DFT results

Compound	Symmetry	Functional	Remark	Average volume per atom [Å3/atom]	expt.
TiAlN₂	R-3m, #166	MACE-MPA-0 (machine-learned potential)	-	9	-
Ba2SrZn3O6	C2	r²SCAN	-	16	-
Cu2HgSiS4	Pmn21	GGA-PBEsol	-	19	-
Ba₂Au₃	R-3m, #166	r2SCAN+SOC	-	32	-
LaO2	C2/m	GGA-PBEsol	-	15	-
NbPd	P4/mmm, #123	PET-MAD-S 1.6 (machine-learned potential)	-	16	-
Hf₃TiIn₂Al₂	I4mm, #107	r2SCAN+rVV10+SOC	-	19	-
SnGeSi7C3	Cm	PET-OMat-S (machine-learned potential)	-	16	-
Nb2O5	C2/m	HSE	doubtful: a label or description may not fit the structure that was computed	18	Nb2O5 (C2/c): volume 11.91 Å³/atom (diffraction)
BaTiSe₃	P3m1, #156	PET-OMat-S (machine-learned potential)	-	28	-
Y₂Nb₂C₃	C2/m, #12	r2SCAN+D3(BJ)	-	16	-
MgYAlGe2	P3m1	r²SCAN	-	22	-
CsO₃Br	R3m, #160	r2SCAN+D4	-	20	-
Y₂InGaAl₃N₇	Cm, #8	GGA-PBEsol	-	13	-
Hf₃Zn₂In	P4/mmm, #123	MACE-MPA-0 (machine-learned potential)	-	19	-
Ca₃SiO	Imma, #74	AM05	-	20	Ca3SiO (Pnma): volume 20.98 Å³/atom (diffraction)
MoW₃Cr₉	R3m, #160	HSE	-	13	-
PdZn₃	I4/mmm, #139	r²SCAN	-	14	-
MnBiS₂	C2/m, #12	PET-OMat-S (machine-learned potential)	-	21	-
Hg2GeTe4	C2	GGA-PBEsol	-	32	-
AlB₂As₂Sb	P3m1, #156	r²SCAN	-	18	-
In₂Ti₂O₇	C2/m, #12	r²SCAN	-	14	-
Mg₄GaSn	P4/mmm, #123	PET-OMat-S (machine-learned potential)	-	25	-
Na2Li3SbO5	Cm	GGA-PBEsol	-	11	-